hexagonal MnNiGa (space group P63/mmc) by r2SCAN+DMFT at 600 K with a fixed double counting → relative change in ρ at one-tenth of the assumed scattering rate 8 %, DMFT power factor in the paramagnetic state at 600 K 3.4 μW/(cm K²), κ$_{e}$(600 K) from paramagnetic DMFT 10.1 W/(m K)
monoclinic GeNb$_{2}$O$_{6}$ (space group C2/c) by DD-r2SCANH with spin-orbit coupling → DD-r²SCANH direct–fundamental gap difference E$_{g}$,dir − E$_{g}$ 0.07 eV
tetragonal Nb$_{4}$NiSi (space group P4/mcc) by r²SCAN → crystal density 7.96 g/cm3, atomization energy per atom 6.24 eV atom⁻¹, N(E$_{F}$) 0.855 per eV per atom
cubic zinc polonide (ZnPo) (space group F$\bar{4}$3m) by HSEsol → average volume per atom 31 Å³/atom; vs expt.: volume 31.39 Å³/atom (diffraction)